Simulation summary

Formula	Space group	System	experiment	Method	Remark	Highest-frequency Γ mode without LO–TO splitting [cm-1]
Li3Ga	Fm-3m, no. 225	-	-	MACE-MPA-0 (machine-learned potential)	without LO-TO splitting	364
TbY2O4Cl	P4/mmm, no. 123	-	-	SevenNet-0 (machine-learned potential)	without LO-TO splitting	535
delta1-molybdenum mononitride	-	biaxially strained by +2.4% in the (0001) plane	-	LDA	without LO-TO splitting	506
InGa2N3	C222, no. 21	-	-	r²SCAN	without LO-TO splitting	665
tantalum diselenide	-	free-standing 2D crystal	-	r²SCAN	without LO-TO splitting	260
PdCo3	R-3m, no. 166	-	-	EAM (force field)	without LO-TO splitting	295
YLi2B2C	I4/mmm, no. 139	-	-	PBEsol	without LO-TO splitting	1404
Ge2SSe	R-3m, no. 166	under 2 GPa pressure	-	PBE	without LO-TO splitting	200
MgZn3S4	P3m1	-	-	MACE-MPA-0 (machine-learned potential)	without LO-TO splitting	361
SnSi2Ge3	Imm2, no. 44	biaxially strained by +2.4% in the (001) plane	-	MACE-MPA-0 (machine-learned potential)	without LO-TO splitting	280
InTl3C3	P-6m2, no. 187	-	-	PET-MAD-S 1.6 (machine-learned potential)	without LO-TO splitting	569
InGaN2	Pmc2_1, no. 26	[010] axis strained uniaxially by -0.75%	-	PBEsol	without LO-TO splitting	649
Ga2TeSe	P3m1, no. 156	biaxially strained by +1.6% in the (0001) plane	-	MACE-MPA-0+D3(BJ) (machine-learned potential)	without LO-TO splitting	264
Sc2GaAlO6	R3, no. 146	-	-	PBE	without LO-TO splitting	645
bismuth trichloride	-	free-standing 2D crystal	-	PBEsol	without LO-TO splitting	250
hexagonal diamond silicon	-	+1% uniaxial deformation along [1-100], cell otherwise fixed	unstrained Si (4-layer polytype, P63/mmc): highest zone-centre phonon 516 cm⁻¹ (powder, Raman at room temperature)	PET-OMat-S (machine-learned potential)	without LO-TO splitting	502
Sr2PbSnO6	P4/mmm, no. 123	-	-	SevenNet-0 (machine-learned potential)	without LO-TO splitting	684
alpha-lithium nitride	-	-	-	AM05	without LO-TO splitting	687
Cd4As2S	P3m1	-	-	PBEsol	without LO-TO splitting	320
Ni5CuSn6	P-3m1, no. 164	-	-	SevenNet-l3i5 (machine-learned potential)	without LO-TO splitting	257
AlB2-type HfB2	P6/mmm	at 4 GPa	-	PBEsol	without LO-TO splitting	838
CdN2	I4/mmm	-	-	PET-MAD-S 1.6 (machine-learned potential)	without LO-TO splitting	2450
SbNiO3	R3, no. 146	-	-	PBE	without LO-TO splitting	538
HfSSe	P3m1, no. 156	-	-	SevenNet-l3i5+D3(BJ) (machine-learned potential)	without LO-TO splitting	319
W4Pt3	I4mm, no. 107	-	-	PET-OMat-S (machine-learned potential)	without LO-TO splitting	211
Ge5Se4Te	C2/m, no. 12	-	-	PET-OMat-S (machine-learned potential)	without LO-TO splitting	155
SiGe	Ama2, no. 40	[001]–[010] shear strain: +1.5%	Si0.5Ge0.5 (diamond-type random alloy, Fd-3m): highest zone-centre phonon 490 cm⁻¹ (film, 300 K, Raman scattering)	MACE-MPA-0 (machine-learned potential)	without LO-TO splitting	397
Pb2InVO6	P4/mmm, no. 123	-	-	PET-OMAD-S (machine-learned potential)	without LO-TO splitting	792
InGaSe2	R3m, no. 160	under 4 GPa pressure	-	r²SCAN+D3(BJ)	without LO-TO splitting	286
vanadium monohydride	Fm-3m, no. 225	cell parameters taken from NiH	-	PBE	without LO-TO splitting	1303
Ru4HfTaSi4	P4/mmm, no. 123	-	-	PET-OMat-S (machine-learned potential)	without LO-TO splitting	525
strontium disilicide	P6/mmm, no. 191	-	-	r²SCAN	without LO-TO splitting	412